Calculations on BaIrSiO6 [P312] (+1% uniaxial strain along [11-20]) with r2SCAN+rVV10 yield a volume of 13.7 Å^3/atom.
With GGA-PBEsol, we obtain for orthorhombic RbLiF2 [Cmcm] a volume of 15.1 Å^3/atom. As measured, RbLiF2 (C2/c) has a volume of 15.92 Å³/atom (diffraction).
Calculations on hexagonal Rh3In [P63/mmc] with r²SCAN yield a volume of 15.1 Å^3/atom.
Calculations on tetragonal AgMnSe2 [I-42d] with DFT-LDA (remark: not the ground state) yield a volume of 21.9 Å^3/atom.
With r2SCAN+D3(BJ)-ATM, we obtain for rhombohedral Cs4BeP2 [R-3m] a volume of 40.0 Å^3/atom.
Calculations on Ge2O [P-3m1] with r²SCAN yield a volume of 14.9 Å^3/atom.
Calculations on ErPdBi [F-43m] with r²SCAN yield a volume of 24.8 Å^3/atom.
Calculations on trigonal Zr2SSeTe2 [P3m1] with HSE06+D3(BJ) yield a volume of 25.1 Å^3/atom.